compound, space group, system, functional, result, observed
ordered Hf0.5Ti0.5O2, "C2/c, monoclinic", -, r2SCAN, bulk modulus 178 GPa, "Hf0.5Ti0.5O2 (columbite-type (alpha-PbO2), disordered cations, Pbcn): bulk modulus 147 GPa (ceramic, 300 K, high-pressure x-ray diffraction)"
RbTaTeO6, P-31c, -, r2SCAN, total magnetic moment per atom 0.00 μB/atom, -
indium monotelluride, "R-3m, rhombohedral", -, r2SCAN+rVV10, total magnetic moment per atom 0.00 μB/atom, -
Ca4NbO4, I4/mmm, -, r2SCAN, total magnetic moment per atom 0.00 μB/atom, -
TaNbN3, Pmmn, -, r2SCAN, total magnetic moment per atom 0.00 μB/atom, -
Ba3Ge4S, "I4/mcm, tetragonal", -, r2SCAN, V/N 30.4 Å³ per atom, -
Li2NiO3, "C2/c, monoclinic", -, r2SCAN+U, mass per unit volume 4.27 g/cc; decomposition energy (negative if stable) 90 meV per atom, -
AlHfF7, P21/c, (012) surface, r2SCAN, γ_surf 0.85 J/m^2, -
Pd3Ag, Pm-3m, (111) surface, r2SCAN, work function 5.05 eV, -
ordered Hf0.875Zr0.125O2(103), "I-4m2, tetragonal", -, r2SCAN, γ_surf 1.59 J/m^2, -
SrCo4Si2, P4/nmm, -, r2SCAN, V/N 15.9 Å³ per atom, -
CsPd2Rh2O8(100), "P4_2/m, tetragonal", -, r2SCAN, work function 5.07 eV, -
GaAlSe3, Cc, (010) surface, r2SCAN+rVV10, valence band maximum below the vacuum level 5.83 eV, -
Ca3CdO4, "Pm-3m, cubic", -, HSE06, E_form -2.52 eV atom⁻¹, -
FeCoAl2(114), "I4/mmm, tetragonal", -, r2SCAN, γ_surf 2.40 J/m^2, -
LiTiO2(001), "I4_1/amd, tetragonal", slab: large, RPBE, hydrogen adsorption energy calculated with the RPBE functional 0.04 eV, -